Computed values

compound & space group & case & functional & remark & magnetic moment [μB per atom] & measured \\
\hline
Cd2WVN4 & P-6m2 & on the lattice of Cd2WMoN4 & r²SCAN & - & 0.12 & - \\
SrCaCoMoO6 & I-4 & - & GAM & - & 0.30 & - \\
CoNi3S4 & P-43m & - & PBEsol & - & 0.18 & - \\
MnFe & Pm-3m & - & r2SCAN+rVV10 & - & 1.71 & - \\
V2Ir5Mn & Amm2 & on the lattice of Ta2Ir5Mn & BEEF-vdW & - & 0.29 & - \\
MoCu3Co2 & P-6m2 & - & r²SCAN & - & 0.65 & - \\
MgV5O12 & C2 & -2% uniaxial strain along [100] & r²SCAN & - & 0.17 & - \\
CaLa2RhO6 & R-3 & -0.75% biaxial strain in the (0001) plane & HSE06 & - & 0.10 & - \\
Ag3CrF7 & Cm & - & HSE06 & - & 0.18 & - \\
PuTl3 & Pm-3m & +1.5% biaxial strain in the (111) plane & HSE06 & - & 0.00 & - \\
Mn2CuPd6 & Fmmm & - & PBEsol & - & 1.00 & - \\
BaTiRuO6 & P-31c & - & HSE06 & - & 0.22 & - \\
MnV2S2Se2 & C2/m & spins parallel & HSE06 & - & 0.72 & - \\
Sc2CoAl & P4/mmm & - & MGGAC & - & 0.21 & - \\
CeRu2As2 & I4/mmm & +2% biaxial strain in the (001) plane & r2SCAN-L & - & 0.17 & unstrained CeRu2As2 (I4/mmm): saturation moment per atom = 0.234 μB (powder, in a saturating field, along c, 2 K, high-field magnetisation along the easy axis) \\
MnFePdNi5 & Amm2 & - & r²SCAN & - & 1.36 & - \\
BaSrCo4O8 & P-3 & +1.5% uniaxial strain along [0001] & HSE06 & - & 0.00 & - \\
MnNi6 & C2/m & - & PBEsol & - & 0.87 & - \\
TiTaO4 & Pnc2 & - & HSE06 & - & 0.17 & - \\
Mn2O3 & R-3 & -1% biaxial strain in the (0001) plane & HSE06 & - & 1.60 & - \\
rubidium hexafluoromanganate(IV) & P63mc & spins ferromagnetic & r2SCAN+rVV10 & - & 0.33 & - \\
Pt3Ni2Al & Cmmm & - & HISS & - & 0.33 & - \\
BaNiTe2O8 & R-3 & spins parallel & LDA+U & - & 0.17 & - \\
KCuPS4 & I-4 & - & r²SCAN & - & 0.14 & - \\
MnAu2Ag6 & P-1 & - & HSE06 & - & 0.51 & - \\
Pr2ZrO2 & I4/mmm & - & LDA & doubtful: the cells may be in different spin or electronic states, so their differences needn't come from the stated change & 0.97 & - \\
Ru4CoAu4 & I4/mmm & - & HISS & - & 1.20 & - \\
Mn5Ni7 & Cmmm & - & r²SCAN & - & 1.95 & - \\
FeAu2Ag6 & C2/m & - & PBEsol & - & 0.34 & - \\
TiZrV2Se8 & P2/m & at 1 GPa & rev-vdW-DF2 & - & 0.17 & - \\
DyCo3B2 & P6/mmm & - & PBEsol+U & - & 0.83 & saturation moment per atom = 1.267 μB (5 K, SQUID magnetometry) \\
AgCrP2S6 & P2/c & +2.4% uniaxial strain along [001], other dimensions held & rev-vdW-DF2 & not the ground state & 0.30 & - \\